First-principles data

Formula	Space group	System	Method	Remark	Result	experiment
TeS$_3$	#229	substitutional Se impurity at the Te site (Se$_{Te}$), substitution level 1/8	LDA	-	electronic DOS in a window of about ±0.4 eV centered on the Fermi energy 0.537 states/eV per atom	-
La4Y2O9	C2/m	(100) surface, 13.5 Å film	WC	-	surface energy σ 1.56 J m-2	-
GaB$_2$N$_3$	#44	(100) face, 5.4 Å thick film	PET-OMat-S (machine-learned potential)	-	surface energy σ 1.45 J m-2	-
MgZn3O4	R3m	-	GGA-PBEsol	-	formation energy -1.78 eV/atom	-
ordered ZnSe$_{0.5}$Te$_{0.5}$	#156	-	AM05	-	V/N 26.1 Å³/atom	-
ZnO	#216	substitutional Cl impurity at the O site (Cl$_{O}$), doped with 12.5% chlorine	GGA-PBEsol	-	unit cell dimension a 4.678 Å; average distance from the dopant site to its 4 nearest neighbors 2.348 Å; relative change in mean atomic volume 8.570 %	-
Ta$_2$NbN$_3$	#44	(010) face, 13.5 Å thick film	r²SCAN	doubtful: it includes the strain energy of another functional's geometry	surface energy σ 3.32 J m-2	-
ZnGa$_2$S$_4$	-	(101) surface slab, about 9 Å thick, orientation given in the ordered crystal's axes, with tellurium in place of the outermost sulfur	SCAN	-	ionization potential 5.70 eV	-
MgZnSnGeO6	R3	-	rigid-ion Morse (force field)	-	Hill shear modulus 73.79 GPa; Young's modulus (Voigt–Reuss–Hill average) 192.1 GPa; single-crystal elastic constant C11 329.7 GPa; single-crystal elastic constant C12 129.2 GPa; single-crystal elastic constant C13 78.94 GPa; single-crystal elastic constant C33 246.9 GPa	-
Ni3Bi4	C2/m	-	LDA	-	electronic DOS in a window of about ±0.2 eV centered on the Fermi energy 0.508 states/eV per atom	-
IrPtGe$_2$	#31	(100) face, 5.5 Å thick film	LDA	-	electronic DOS in a window of about ±0.4 eV centered on the Fermi energy 0.455 states/eV per atom	-
PbSn$_4$Se$_5$	#139	(110) face, 9.0 Å thick film	LDA	doubtful: the gap is so narrow that the bands may be crossed or inverted	calculated band-gap energy 0.12 eV	-
MgZn$_2$O$_3$	#156	substitutional Cu impurity at the Mg site (Cu$_{Mg}$) (site 2 of 2), substitution level 1/6	HSEsol	doubtful	calculated largest E$_g$ near the Fermi energy 2.618 eV	MgZn2O3 (alloy, P63mc): band gap 3.99 eV (film, optical transmission)
ordered Hg$_{0.5}$Zn$_{0.5}$S	#160	-	AM05	-	formation energy -0.47 eV/atom	-
PtCdPb	-	(110) film, about 9 Å thick	GGA-PBEsol	-	unit cell dimension a 4.603 Å; lattice constant b 6.509 Å; mean nearest-neighbor separation 2.757 Å; geometric thickness (center to center of the outermost atoms) 7.166 Å	-
MgCdZnO$_3$	#156	-	SevenNet-l3i5 (machine-learned potential)	-	lowest zone-center optical phonon frequency (negative if imaginary) 97.43 cm⁻¹	-
SnSi$_2$	#156	(11$\bar{2}$0) face, 8.2-Å-thick slab passivated with hydrogen	GGA-PBEsol	-	ionization potential 4.62 eV	-
In2AlGa2As4Sb	Cm	-	r²SCAN	-	formation energy -0.40 eV/atom	-
ordered Ge$_{0.25}$Si$_{0.75}$C	#8	(010) face, 7.1 Å thick film	GGA-PBE	-	mean nearest-neighbor separation 1.743 Å; height difference between the highest and lowest nuclei in the film 8.392 Å; shortest interatomic distance 1.321 Å	-
HfTiVN3	P3m1	neutral Ti-on-Hf antisite, 24-atom cell	GGA-PBEsol	-	mean outward displacement of first-shell atoms from the defect site -0.029 Å; largest atomic shift in the host crystal 0.166 Å	-
ordered Sn$_{0.5}$Ge$_{0.5}$N	#46	(010) face, 7.8 Å thick film	RPBE	-	calculated band-gap energy 1.15 eV	-
BiSb$_3$Se$_3$Te$_3$	#8	-	r²SCAN+D3(BJ)	doubtful: the gap is so narrow that the bands may be inverted	harmonic average of the effective mass of holes over crystal directions 0.190 mₑ	-
Ga$_2$AlSb$_3$	#8	neutral Sb vacancy (V$_{Sb}$) (next to 1 Al and 3 Ga), cell size N$_{atoms}$ = 30	GGA-PBEsol	-	calculated HOMO-LUMO gap 0.000 eV	-
LiBiO$_3$	#167	(11$\bar{2}$0) face, 5.4 Å thick film	GGA-PBEsol	-	mean nearest-neighbor separation 1.997 Å; height difference between the highest and lowest nuclei in the film 4.603 Å; shortest interatomic distance 1.924 Å	-